Simulation summary

| Formula | Space group | System | Method | Remark | Result | experiment |
|---|---|---|---|---|---|---|
| NbWSi4 | C2/m | - | DFT (r2SCAN) | - | atomic volume 14.0 Å^3/atom | - |
| ordered ScGa0.5Al0.5O3 | P-6m2 | 12 GPa | DFT (LDA) | - | atomic volume 9.9 Å^3/atom | - |
| AlGaSnO5 | P2/m | - | DFT-PBEsol | - | electron effective mass 0.27 m₀ | - |
| Cu6ZnGe | P-6m2 | +0.8% biaxial strain in the (0001) plane | DFT-PBEsol | - | DOS within ~0.2 eV of E_F 0.312 states/eV per atom; energy relative to the unstrained structure 1.278 meV atom⁻¹; ⟨σ_∥⟩ (tension positive) 2.155 GPa | - |
| MnFe2Ni3 | C2/m | - | BLYP | - | theoretical band gap 0.00 eV | - |
| ordered CdSe0.2Te0.8 | R3m | -1.2% biaxial strain parallel to (0001) | DFT-PBEsol | - | electron effective mass 0.05 m₀ | - |
| tetragonal perovskite BaTiO3 | - | 8 GPa | AM05 | - | atomic volume 12.2 Å^3/atom | BaTiO3 (P4mm) at ambient pressure: volume = 12.81 Å³/atom (298 K, diffraction) |
| LaSb5O12 | R-3m | +1.5% biaxial strain parallel to (0001) | HSE06@PBE | - | theoretical band gap 4.47 eV | - |
| ordered In0.5Ga0.5Sb0.25As0.75 | R3m | - | PET-OMat-S (machine-learned potential) | - | elastic tensor component C44 20.85 GPa; Poisson's ratio (Hill) 0.282; theoretical Vickers hardness (H_v, empirical model) 3.593 GPa; longitudinal wave speed c_L in a polycrystal 3.866 km/s; v_t (polycrystal) 2.130 km/s; Debye temperature Θ_D from the average sound velocity 231.9 K | - |
| Sr3MgNb2O9 | P-3m1 | +0.5% axial strain in the [11-20] direction | SCAN | - | theoretical band gap 3.16 eV | - |
| Al2NP | R3m | -3% biaxial strain parallel to (0001) | DFT-PBEsol | without LO-TO splitting | ω_max(Γ) 642 cm-1 | - |
| TaMo3Se8 | Imm2 | +1% biaxial strain parallel to (010) | GFN1-xTB (tight binding) | - | DOS within ~0.4 eV of E_F 0.312 states/eV per atom; energy relative to the unstrained structure 2.013 meV atom⁻¹; ⟨σ_∥⟩ (tension positive) 1.585 GPa | - |
| Ti2Mo2CN3 | P3m1 | -1.5% axial strain in the [0001] direction | DFT-PBE | doubtful | DOS within ~0.2 eV of E_F 0.546 states/eV per atom; spin polarisation in the vicinity of the Fermi level -18.76 %; maximum spin magnetic moment on a single atom 0.332 μ_B | - |
| Ge2ScSbTe5 | R3m | - | rev-vdW-DF2 | - | formation energy -0.40 eV atom⁻¹ | - |
| V3Co | Pm-3n | -0.8% biaxial strain parallel to (001) | DFT-PBEsol | - | atomic volume 12.0 Å^3/atom | - |
| Ti3GeS4O | P-6m2 | - | CHGNet 0.3.0 (machine-learned potential) | - | compression modulus 77 GPa | - |